Calculated properties

r²SCAN gives fluorite-type LaH₂ [Fm3̄m] a ρ(300 K) of 21.6 uOhm cm. Measurements on LaH2 (Fm-3m) find a resistivity of 30 μΩ cm (295 K).
r²SCAN gives Cd₂LiP₂ [I4/mmm] a ρ0 × λ (∥ c) of 7.341 10⁻¹⁶ Ω m².
r²SCAN gives InAlN2 [R3m] (+1.6% biaxial strain in the (0001) plane) a CBM effective mass of 0.16 m_0.
PET-OMAD-S (machine-learned potential) predicts that rock-salt RbCl [Fm-3m] has an average volume per atom of 35.0 A^3/atom. Experimentally, RbCl (Fm-3m) has a volume of 35.60 Å³/atom (diffraction).
GGA-PBE predicts that Cd3MgS4 [P-4m2] has a calculated minimum direct energy gap of 1.441 eV.
r²SCAN predicts that rorisite (CaFCl) [P4/nmm] (at 4 GPa) has an average volume per atom of 16.2 A^3/atom. As measured, CaFCl (P4/nmm) at ambient pressure has a volume of 17.23 Å³/atom (diffraction).
LDA gives hexagonal La₂O₃ [P3̄m1] (ε_[0001] = -1.2%, uniaxial) a CBM effective mass of 1.26 m_0.
rev-vdW-DF2 gives BN [P6̄m2] (+3% equibiaxial strain in (0001)) a length of lattice vector a of 2.587 Å, a c of 6.494 Å, a mass per unit volume of 2.189 g/cm3, an average nearest-neighbor distance of 1.494 Å, a minimum first-shell coordination distance d_min of B of 1.494 Å and a longest B–neighbour distance in the first coordination sphere of 1.494 Å. Experimentally, unstrained BN (phase not stated) has a density of 2.27 g/cm³ (theoretical density). Experimentally, unstrained BN (α-BN, graphite type, P-6m2) has a = 2.504, c = 6.674 Å.
HSE06@PBE gives rock-salt NaF [Fm3̄m] a calculated bandgap of 8.44 eV. In experiments on it, the band gap is 11.5 eV (approximate value).
GGA-PBE gives ZnSe a calculated bandgap of 1.16 eV. Measurements on it find a band gap of 2.67 eV (300 K, direct).
GGA-PBE predicts that zinc-blende CdS [F4̄3m] (+1.5% equibiaxial strain in (001)) has an average volume per atom of 26.1 A^3/atom. In experiments on unstrained CdS (F-43m), the volume is 24.81 Å³/atom (diffraction).
WC predicts that hcp Mg (at 0.5 GPa) has a calculated bandgap of 0.00 eV. As measured, Mg (P63/mmc) at ambient pressure has a band gap of 0 eV (a metal, no gap).
PET-OMAD-S (machine-learned potential) gives Al₂GaPSb₂ [Cm] a compression modulus of 59 GPa.
r²SCAN predicts that D022 Al₃V (at 12 GPa) has an average volume per atom of 13.4 A^3/atom.
GGA-PBEsol predicts that TiMo2Al [P4/mmm] has a mass per unit volume of 7.209 g/cm3, an average nearest-neighbor distance of 2.625 Å, a length of lattice vector a of 3.310 Å, a c of 5.608 Å and an average distance from the Mo site to its 14 nearest neighbors of 2.907 Å.
LDA predicts that AlIn₂As₃ [Imm2] has an average volume per atom of 25.5 A^3/atom.
revTPSS predicts that Al₃RhCo₂ [P3̄m1] (remark: doubtful) has a DOS within ~0.4 eV of EF of 0.366 states/eV per atom.
GGA-PBEsol predicts that WVN [P4/nmm] has a mass per unit volume of 12.66 g/cm3, an average nearest-neighbor distance of 2.090 Å, a length of lattice vector a of 2.970 Å, a c of 7.398 Å and an average distance from the V site to its first coordination shell of 2.067 Å.
GGA-PBEsol gives SnBa [Cmcm] a formation energy from the elements of -0.76 eV/atom.
PET-OMAD-S (machine-learned potential) gives Al₂GaSbAs₂ [I4̄m2] a C44 of 42.34 GPa, a Poisson's ratio νH in the Hill approximation of 0.269, a Vickers hardness predicted by an empirical model of 4.878 GPa, a longitudinal wave velocity of the polycrystalline aggregate of 4.817 km/s, a transverse sound velocity vt of the polycrystalline aggregate of 2.708 km/s and a Debye temperature from elastic constants of 307.5 K.
PET-OMat-S (machine-learned potential) predicts that LiI [Cmcm] (remark: doubtful: it relaxed to a cell whose proportions differ from the given one's by over 8%) has an average volume per atom of 33.7 A^3/atom. As measured, LiI (Fm-3m) has a volume of 27.00 Å³/atom (diffraction).
GGA-PBE gives MgCaO₂ [P4/mmm] a mixing energy relative to CaO and MgO in the Fm3̄m structure of 155.0 meV atom⁻¹.
rigid-ion Morse (force field) gives MgZnO2 [P-4m2] (+1% biaxial strain in the (100) plane) a ΔE vs. the undeformed cell of 1.528 meV atom⁻¹ and an average in-plane stress (tensile positive) of 2.077 GPa.
rev-vdW-DF2 predicts that B2AsSb [P-4m2] (+2% biaxial strain in the (100) plane) has a ΔE vs. the undeformed cell of 10.99 meV atom⁻¹ and an average in-plane stress (tensile positive) of 5.349 GPa.
GGA-PBEsol predicts that ZnSiN2 [R-3m] (-1.5% uniaxial strain along [1-100]) has an arithmetic mean of the Voigt and Reuss shear moduli of 130.3 GPa, a Hill-averaged Young's modulus of 335.4 GPa, a ΔE vs. the undeformed cell of 3.221 meV atom⁻¹, a uniaxial tensile stress (negative in compression) of -7.524 GPa and a Poisson's ratio νH in the Hill approximation of 0.287.
GGA-PBEsol gives NbRhCoAl [P4mm] (remark: doubtful) a c-axis Drude plasma frequency of 5.335 eV.
GGA-PBE gives rutile GeO₂ a calculated bandgap of 1.25 eV. Experimentally, it has a band gap of 4.68 eV (rutile).
LDA (VWN) gives ZnS [P6₃/mmc] (remark: doubtful: it includes the strain energy of another functional's geometry) an energy difference ΔE with respect to the zincblende phase of 300.9 meV atom⁻¹.
SevenNet-0 (machine-learned potential) gives AlNaSi [P4/nmm] (+2% equibiaxial strain in (001)) an average volume per atom of 21.6 A^3/atom. In experiments on unstrained AlNaSi (P4/nmm), the volume is 21.03 Å³/atom (diffraction).
PBEsol on HSE06 bands + SOC predicts that B2PSb [R3m] (-1.5% uniaxial strain along [0001]) has an orientation-averaged electron mobility at room temperature of 468.6 cm² V⁻¹ s⁻¹, an electron mobility parallel to the applied stress at room temperature of 409.2 cm² V⁻¹ s⁻¹ and a mean transverse electron mobility (⊥ to the loading axis, 300 K) of 498.2 cm² V⁻¹ s⁻¹.
r²SCAN gives WRb [Pm3̄m] (remark: doubtful: it includes the strain energy of another functional's geometry) an enthalpy of mixing ΔH_mix with respect to pure Im3̄m rubidium and Im3̄m tungsten of 3821 meV atom⁻¹.
PET-OMat-S (machine-learned potential) predicts that W2N [I41/amd] (on the lattice of Ti2N) has a softest optical mode frequency at q = 0 (negative if unstable) of -299.4 cm⁻¹.